Simulation summary

We ran r²SCAN on Au substituting for Pt (site 3 of 3) in Y2TaPt4Ge3 in C222 (1 in 12) and found that its unit-cell edge length a is 5.872 Å, its b lattice parameter is 5.898 Å, its c is 10.86 Å, its average bond length at the dopant site (5 nearest neighbors) is 2.603 Å and its volumetric strain based on volume per atom is 0.546 %.
When rhombohedral scandium bismuth oxide ScBiO₃ in R3̄ is calculated with r²SCAN, the unit-cell edge length a is 5.722 Å and the c is 14.65 Å.
When a ruthenium-for-chromium substitution (Ru_{Cr}) in rock salt chromium nitride (1 in 16) is calculated with r²SCAN (remark: not the ground state), the unit-cell edge length a is 4.187 Å, the average bond length at the dopant site (6 nearest neighbors) is 2.137 Å and the volumetric strain based on volume per atom is 0.349 %.
We ran r2SCAN+D3(BJ) on trigonal Hf₂TiS₂Se₄ in P3m1 and found that its unit-cell edge length a is 3.640 Å and its c is 18.10 Å.
When Te substituting for S in RhSnS in P-1 (1 in 12) is calculated with r²SCAN, the unit-cell edge length a is 6.250 Å, the b lattice parameter is 6.273 Å, the c is 6.308 Å, the average bond length at the dopant site (4 nearest neighbors) is 2.605 Å and the volumetric strain based on volume per atom is 1.791 %.
We ran r²SCAN on Pd substituting for Pt in Mo5RuPtAl in Pmm2 (1 in 4) and found that its unit-cell edge length a is 4.916 Å, its b lattice parameter is 4.946 Å, its c is 4.963 Å, its average bond length at the dopant site (12 nearest neighbors) is 2.776 Å and its volumetric strain based on volume per atom is -0.103 %.
When an aluminum-for-silicon substitution (Al_{Si}) (site 2 of 3) in tetragonal Ru₇Ge₂Si₅ in P4/mmm (20% Al) is calculated with r²SCAN, the unit-cell edge length a is 2.943 Å, the c is 20.71 Å, the average bond length at the dopant site (8 nearest neighbors) is 2.600 Å and the volumetric strain based on volume per atom is 0.651 %.
We ran r²SCAN on a fluorine-for-nitrogen substitution (F_{N}) (site 6 of 6) in monoclinic Hf₄Zr₃CN₆ in Cm (1 in 18) and found that its unit-cell edge length a is 5.612 Å, its b lattice parameter is 3.241 Å, its c is 18.64 Å, its average bond length at the dopant site (6 nearest neighbors) is 2.487 Å and its volumetric strain based on volume per atom is 0.924 %.
We ran r²SCAN on a cadmium-for-palladium substitution (Cd_{Pd}) in cubic Rh-Pd compound Rh₇Pd in Fm3̄m (1 in 4) and found that its unit-cell edge length a is 7.659 Å, its average bond length at the dopant site (12 nearest neighbors) is 2.740 Å and its volumetric strain based on volume per atom is 0.886 %.
When a niobium-for-titanium substitution (Nb_{Ti}) in cubic Ti-Ta-W-Al compound TiTaWAl in F4̄3m (1 in 8) is calculated with r²SCAN, the unit-cell edge length a is 6.405 Å, the average bond length at the dopant site (8 nearest neighbors) is 2.786 Å and the volumetric strain based on volume per atom is 0.407 %.
When monoclinic ruthenium indium oxide RuInO₄ in P2/c is calculated with HSE06 (remark: not the ground state), the unit-cell edge length a is 4.708 Å, the b lattice parameter is 5.728 Å, the c is 5.150 Å, the density is 6.702 g/cm³, the mean nearest-neighbour (NN) spacing is 1.941 Å and the conventional unit cell angle β is 92.83 °.
When SrGe3 in I4/mmm is calculated with r²SCAN, the unit-cell edge length a is 7.714 Å and the c is 12.18 Å. In the lab, it shows a = 7.787, c = 12.062 Å (293 K, synchrotron powder XRD).
We ran r²SCAN on orthorhombic thallium titanium oxide Tl₂TiO₃ in Pnma and found that its unit-cell edge length a is 12.74 Å, its b lattice parameter is 3.834 Å, its c is 9.859 Å, its density is 6.959 g/cm³, its mean nearest-neighbour (NN) spacing is 2.061 Å and its shortest interatomic contact is 1.804 Å.
When monoclinic sodium tantalum bromide NaTaBr₆ in C2/m is calculated with HSE06+D3, the unit-cell edge length a is 7.043 Å, the b lattice parameter is 11.57 Å, the c is 6.756 Å, the density is 4.343 g/cm³, the mean nearest-neighbour (NN) spacing is 2.559 Å and the conventional unit cell angle β is 108.3 °.
We ran PBEsol on Sn substituting for Al (10-fold site) in Fe3Al4 in C2/m (8.33% Sn) and found that its unit-cell edge length a is 9.991 Å, its b lattice parameter is 7.502 Å, its c is 7.758 Å, its average bond length at the dopant site (10 nearest neighbors) is 2.757 Å and its volumetric strain based on volume per atom is 2.112 %.
We ran r²SCAN on SrAg2Zn in R-3m and found that its unit-cell edge length a is 4.574 Å and its c is 16.07 Å.
When C substituting for Se in PdSe in P42/m (1 in 16) is calculated with r²SCAN, the unit-cell edge length a is 6.726 Å, the c is 6.956 Å, the average bond length at the dopant site (4 nearest neighbors) is 1.995 Å and the volumetric strain based on volume per atom is -1.925 %.
When SrCu in Pnma is calculated with r²SCAN, the unit-cell edge length a is 16.49 Å, the b lattice parameter is 4.402 Å and the c is 6.232 Å.
We ran HSE06 on KNb3O8 in Cmcm and found that its unit-cell edge length a is 3.785 Å, its b lattice parameter is 21.46 Å and its c is 8.973 Å. When KNb3O8 (Cmcm) is measured, a = 3.799, b = 21.16, c = 8.903 Å (diffraction, on the paper's own axes).
We ran r²SCAN on rhombohedral yttrium ruthenium oxide Y₆RuO₁₂ in R3̄ and found that its unit-cell edge length a is 9.733 Å and its c is 9.322 Å.
When Bi substituting for Te (next to 2 Hf and 1 Pt) in a sheet of Hf2PtSe4Te2 (1 in 10) is calculated with r²SCAN, the unit-cell edge length a is 3.789 Å, the b lattice parameter is 19.44 Å, the thickness d from the bottommost to the topmost atom is 3.601 Å, the average bond length at the dopant site (3 nearest neighbors) is 2.999 Å and the change in the in-plane area per atom is -0.767 %.
We ran r²SCAN on a germanium-for-aluminum substitution (Ge_{Al}) (next to 6 C) in rhombohedral Al₂CO (aluminum monoxycarbide) in R3̄m (1 in 16) and found that its unit-cell edge length a is 3.074 Å, its c is 29.43 Å, its average bond length at the dopant site (6 nearest neighbors) is 2.230 Å and its volumetric strain based on volume per atom is 1.610 %.
We ran r2SCAN+D3(BJ) on trigonal Ga₄Al₄Te₃Se₅ in P3m1 and found that its unit-cell edge length a is 3.876 Å and its c is 33.15 Å.
When monoclinic WPO₄F in C2/c is calculated with PBEsol (remark: doubtful: the cells may be in different spin or electronic states, so their differences needn't come from the stated change), the unit-cell edge length a is 7.002 Å, the b lattice parameter is 7.990 Å, the c is 7.459 Å and the conventional unit cell angle β is 116.8 °.